First-principles data

With r2SCANh, we obtain for orthorhombic OSiSr₃ (#74) (+0.5% isotropic strain within the (100) plane) a calculated band-gap energy of 0.76 eV. Measurements on OSiSr3 (Pnma) find an optical gap of 0.84 eV (from a Tauc plot for a direct gap, at room temperature, by diffuse reflectance, on a pressed powder).
Calculations on RbY2TlSe4 (P-6m2) with GGA-PBEsol yield an electron band mass of 0.65 m₀.
Calculations on tetragonal CdSc₂Zr (#123) with N12 yield a cell volume per atom of 22.2 Å^3/atom.
Calculations on rhombohedral Cu₄W (#166) (same cell size and shape as WPd₄) with r²SCAN yield a mean nearest-neighbour (NN) spacing of 2.734 Å and an average nearest-neighbor distance at the 12-coordinate Cu site of 2.764 Å.
With r²SCAN, we obtain for tetragonal B₇N₂P₅ (#119) a hole effective mass m_h* harmonically averaged over directions of 0.306 m₀ and a 50th-percentile optical transition energy of 6.991 eV.
With r2SCAN0, we obtain for α-O (-1.5% isotropic strain within the (100) plane) a maximum spin magnetic moment on a single atom of 0.851 μB.
With HSE, we obtain for tetragonal Al₂LaO₆Ti (#123) a maximum spin magnetic moment on a single atom of 0.941 μB.
With HSE, we obtain for triclinic ordered Al₀.₅In₀.₅Te₀.₅S₂.₅ (#1) an electron band mass of 0.80 m₀.
Calculations on hexagonal MgS₂Ti₆ (#189) with LDA yield a mean density of states in a window of roughly ±0.2 eV centred on E_F of 0.638 states/eV per atom.
With DD-RSH-CAM+SOC, we obtain for monoclinic O₆ThTiZr (#8) (-0.8% axial strain in the [100] direction) a calculated lowest direct bandgap of 6.493 eV.
Calculations on tetragonal AsO₈Sc₂V (#82) (+1% axial strain in the [001] direction) with TASK (remark: doubtful: the differences between the cells may be largely numerical noise or rounding) yield an electron band mass of 3.37 m₀.
With HSE, we obtain for Ti3Sn (Pm-3m) (+1.6% biaxial strain in the (001) plane) a cell volume per atom of 18.0 Å^3/atom.
Calculations on trigonal La₃LuO₉Y₂ (#156) (-1.5% isotropic strain within the (101̄0) plane) with HSE yield a calculated band-gap energy of 4.91 eV.
With r²SCAN, we obtain for cubic Ag₂Br₆Ir (#225) a mean density of states in a window of roughly ±0.2 eV centred on E_F of 0.702 states/eV per atom.
With r²SCAN, we obtain for tetragonal Au₆GaPd (#139) a unit-cell edge length a of 3.996 Å, a lattice parameter c of 16.95 Å, a crystal density of 16.66 g/cm^3 and a mean nearest-neighbour (NN) spacing of 2.827 Å.
Calculations on monoclinic C₂O₄Sn (#15) (-1.5% isotropic strain within the (001) plane) with r2SCAN+rVV10 yield a maximum distance from Sn to its first-shell neighbors of 2.376 Å and a (001) out-of-plane strain of 1.061 %.